Computed values

Y2GaAs in Cmcm by r²SCAN → ΔH_f -1.27 eV atom⁻¹
In2CuAsSe2 in No. 119 by r2SCAN+rVV10 → ΔH_f -0.47 eV atom⁻¹
Al10ZnO16 in No. 160 by r2SCAN+rVV10 → ΔH_f -3.23 eV atom⁻¹
Ga2Mn in No. 123 by GGA-PBEsol → ΔH_f -0.13 eV atom⁻¹
BaSiP2 in No. 15 by r2SCAN+rVV10 → ΔH_f -0.90 eV atom⁻¹
InGaAsP in R3m by r²SCAN → ΔH_f -0.36 eV atom⁻¹
TcV8Zr3Ca4O32 in No. 42 by r²SCAN → ΔH_f -2.89 eV atom⁻¹
VTi2O4 in No. 43 by r2SCAN+U → ΔH_f -2.83 eV atom⁻¹
hawleyite (cadmium sulfide) by r²SCAN → ΔH_f -0.81 eV atom⁻¹ [experiment: formation enthalpy = -147.6 kJ/mol (powder, 298 K, oxide melt drop solution calorimetry)]
Ni4SmSi in No. 65 by r²SCAN → ΔH_f -0.56 eV atom⁻¹
IrLa3Ge2 in No. 62 by GGA-PBEsol → ΔH_f -0.83 eV atom⁻¹
Zn4CdO5 in No. 36 by HSE → ΔH_f -1.43 eV atom⁻¹